r²SCAN predicts that GaAl3As2Sb2 [Cm] has an a of 13.91 Å, a cell length b of 4.185 Å, a unit cell dimension c of 7.244 Å, a ρ of 4.350 g/cm3, an average nearest-neighbor distance of 2.513 Å and a conventional unit cell angle β of 100.0 deg.
r²SCAN gives Mg₃RhCu₂ [No. 164] an E_f of -0.22 eV/atom.
PBEsol+D3(BJ) predicts that Cu₃N (copper nitride) [No. 221] (+1.5% equibiaxial strain in (001)) has an average volume per atom of 13.4 Å^3/atom. In experiments on unstrained Cu3N (Pm-3m), the volume is 13.87 Å³/atom (diffraction).
SG4 gives Pt₆AgSb [No. 225] an average volume per atom of 15.7 Å^3/atom.
r²SCAN+rVV10 gives Pb₂ZnO₂I₂ [No. 12] a ρ of 7.611 g/cm3, an average nearest-neighbor distance of 2.359 Å, an a of 11.80 Å, a cell length b of 4.025 Å, a unit cell dimension c of 8.260 Å and a conventional unit cell angle β of 121.6 deg.
GGA-PBEsol gives InMnGaF₆ [No. 149] (remark: doubtful: two programs disagree under PBEsol) a calculated band gap of 2.15 eV.
GGA-PBEsol gives LiBaP [No. 187] a highest zone-center phonon frequency of the computed cell of 384.1 cm^-1.
GGA-PBEsol predicts that zinc metagermanate ilmenite has an E_f of -1.65 eV/atom.
GGA-PBEsol gives CuAg₃ [No. 221] (remark: doubtful) an average electron speed at the Fermi level of 9.781 10⁵ m/s.
PET-OMat-S (machine-learned potential) predicts that Ta₃VN₂ [No. 156] has a bulk modulus of 247 GPa.
r²SCAN gives Pt₆CdAg₃ [No. 6] (+1.5% equibiaxial strain in (010)) (remark: without LO-TO splitting) a maximum zone-center phonon frequency (no LO-TO splitting) of 197 cm^-1.
OFR2 gives TaPt₂Cu [No. 47] an average volume per atom of 14.7 Å^3/atom.
HSE predicts that Nb₂AuC [No. 166] has an E_f of -0.52 eV/atom.
HSE gives CsRb3TeSe [I212121] an E_f of -1.13 eV/atom.
LDA (VWN) predicts that ScInAl₂O₆ [No. 164] (at a pressure of 12 GPa) has a calculated band gap of 3.31 eV.
GGA-PBEsol gives CuPF₆ (copper(I) hexafluorophosphate) [No. 225] (remark: doubtful) a mean clamped-ion dielectric constant of 2.400 and a n∞ (orientational average) of 1.549.